Calculated properties

SevenNet-0 (machine-learned potential) predicts that tetragonal WSiC2 (#115) has a C44 of 36.32 GPa, a ν_VRH of 0.410, a longitudinal wave velocity of the polycrystalline aggregate of 5.920 km/s, a transverse sound velocity vt of the polycrystalline aggregate of 2.309 km/s and a Debye temperature derived from elastic moduli of 345.1 K.
LDA gives cubic Li2MgPb (#225) a C44 of 42.75 GPa and a ν_VRH of 0.245.
PBEsol predicts that cubic LaIn (#221) (on the lattice of YIn) has a C44 of 58.30 GPa and a ν_VRH of 0.379.
PET-MAD-S 1.6 (machine-learned potential) gives tetragonal Ti4CN2 (#139) a C44 of 137.0 GPa, a ν_VRH of 0.221, a longitudinal wave velocity of the polycrystalline aggregate of 8.808 km/s, a transverse sound velocity vt of the polycrystalline aggregate of 5.269 km/s and a Debye temperature derived from elastic moduli of 780.8 K.
LDA predicts that B1 calcium oxide (at 12 GPa) has a C44 of 80.80 GPa, a ν_VRH of 0.260, a longitudinal wave velocity of the polycrystalline aggregate of 9.099 km/s, a transverse sound velocity vt of the polycrystalline aggregate of 5.184 km/s and a Debye temperature derived from elastic moduli of 747.8 K. Measurements on CaO (Fm-3m) at ambient pressure find a longitudinal speed of sound of 8.094 km/s (300 K, isotropic average from elastic moduli) and a transverse speed of sound of 4.905 km/s (300 K, isotropic average from elastic moduli). Measurements on CaO (NaCl type, Fm-3m) at ambient pressure find a C44 of 81 GPa (single crystal, 298 K). Measurements on CaO (lime, Fm-3m) at ambient pressure find a Debye temperature of 654 K (from elastic constants). Measurements on CaO (rock salt, Fm-3m) at ambient pressure find a Poisson's ratio of 0.218 (single crystal, 298 K, Hill average from single-crystal constants, ultrasonic pulse).
r²SCAN predicts that cubic YAu (#221) (on the lattice of YCu) has a C44 of 52.68 GPa, a Drude plasma energy ħω_p averaged over directions of 5.869 eV, a direction-averaged ρλ of 11.26 10⁻¹⁶ Ω m², a ν_VRH of 0.369, a longitudinal wave velocity of the polycrystalline aggregate of 4.210 km/s and a transverse sound velocity vt of the polycrystalline aggregate of 1.915 km/s.
PET-OMAD-S (machine-learned potential) gives trigonal BaAlSiH (#156) a C44 of 41.26 GPa, an ω_max(Γ) of the simulation cell of 1211 cm^-1, a ν_VRH of 0.200, a longitudinal wave velocity of the polycrystalline aggregate of 4.998 km/s, a transverse sound velocity vt of the polycrystalline aggregate of 3.059 km/s and a Debye temperature derived from elastic moduli of 368.3 K.
PBEsol gives hexagonal magnesium diboride a C44 of 77.34 GPa, a ν_VRH of 0.179, a longitudinal wave velocity of the polycrystalline aggregate of 10.93 km/s, a transverse sound velocity vt of the polycrystalline aggregate of 6.837 km/s and a Debye temperature derived from elastic moduli of 1060 K. Experimentally, MgB2 (P6/mmm) has a Poisson's ratio of 0.183 (ceramic, resonant ultrasound spectroscopy) and a Debye temperature of 750 K (calorimetric, from zero-field background analysis, specific heat).
PBEsol predicts that Au (Fm-3m) has a C44 of 35.86 GPa, a ν_VRH of 0.434, a longitudinal wave velocity of the polycrystalline aggregate of 3.293 km/s, a transverse sound velocity vt of the polycrystalline aggregate of 1.123 km/s and a Debye temperature derived from elastic moduli of 148.0 K. In the lab, it shows a C44 of 42 GPa (fcc, 298 K), a Poisson's ratio of 0.42 (fcc), a longitudinal speed of sound of 3240 m/s (293 K, hard-drawn), a transverse speed of sound of 1.2 km/s (polycrystal, 295 K) and a Debye temperature of 170 K (fcc).
PET-OMAD-S (machine-learned potential) gives reidite (ZrSiO4) (I41/a) a C44 of 91.48 GPa, a ν_VRH of 0.303, a longitudinal wave velocity of the polycrystalline aggregate of 8.532 km/s, a transverse sound velocity vt of the polycrystalline aggregate of 4.537 km/s and a Debye temperature derived from elastic moduli of 706.0 K. Experimentally, ZrSiO4 (zircon, I41/amd) has a Poisson's ratio of 0.25 (298 K), a transverse speed of sound of 4.828 km/s (single crystal, 298 K, Hill average from single-crystal elastic constants, ultrasonic pulse) and a Debye temperature of 725 K (derived from elastic constants). Experimentally, ZrSiO4 (zircon, metamict) has a longitudinal speed of sound of 8.308 km/s (single crystal, 298 K, metamict (radiation-damaged), Hill average from single-crystal elastic constants, ultrasonic pulse).
PET-OMAD-S+D3(BJ) (machine-learned potential) predicts that tetragonal GaAl2As2Sb (#119) has a C44 of 43.50 GPa, a ν_VRH of 0.284, an estimated Vickers hardness (empirical correlation) of 4.870 GPa, a longitudinal wave velocity of the polycrystalline aggregate of 4.852 km/s, a transverse sound velocity vt of the polycrystalline aggregate of 2.664 km/s and a Debye temperature derived from elastic moduli of 306.2 K.
PBEsol gives cubic ScCu2Ga (#225) (on the lattice of ScNi2Ga) a C44 of 93.76 GPa, a ν_VRH of 0.337, a longitudinal wave velocity of the polycrystalline aggregate of 5.662 km/s, a transverse sound velocity vt of the polycrystalline aggregate of 2.809 km/s and a Debye temperature derived from elastic moduli of 396.6 K.
PBEsol gives tetragonal BAl2AsSb2 (#119) a C44 of 49.61 GPa, a ν_VRH of 0.264, an estimated Vickers hardness (empirical correlation) of 6.048 GPa, a longitudinal wave velocity of the polycrystalline aggregate of 5.235 km/s, a transverse sound velocity vt of the polycrystalline aggregate of 2.963 km/s and a Debye temperature derived from elastic moduli of 343.7 K.
PET-MAD-S 1.6 (machine-learned potential) gives rhombohedral magnesium germanium nitride (#160) a C44 of 64.26 GPa, a ν_VRH of 0.251, a longitudinal wave velocity of the polycrystalline aggregate of 7.491 km/s, a transverse sound velocity vt of the polycrystalline aggregate of 4.321 km/s and a Debye temperature derived from elastic moduli of 624.9 K.
PBE predicts that cubic magnesium oxide (#225) has a C44 of 141.4 GPa, a ν_VRH of 0.189, a longitudinal wave velocity of the polycrystalline aggregate of 9.400 km/s, a transverse sound velocity vt of the polycrystalline aggregate of 5.824 km/s and a Debye temperature derived from elastic moduli of 899.0 K. In the lab, it shows a C44 of 155.8 GPa (293 K), a Poisson's ratio of 0.185 (isotropic average of measured elastic constants), a longitudinal speed of sound of 9.692 km/s (periclase, 298 K, isotropic average from single crystal, ultrasonic interferometry), a transverse speed of sound of 6.014 km/s (rock salt, 300 K, Hill average of single-crystal constants, ultrasonic pulse) and a Debye temperature of 946 K (periclase, single crystal).
SevenNet-0 (machine-learned potential) gives trigonal HfTi2N3 (#164) a C44 of 167.7 GPa, a ν_VRH of 0.316, a longitudinal wave velocity of the polycrystalline aggregate of 7.149 km/s, a transverse sound velocity vt of the polycrystalline aggregate of 3.710 km/s and a Debye temperature derived from elastic moduli of 567.7 K.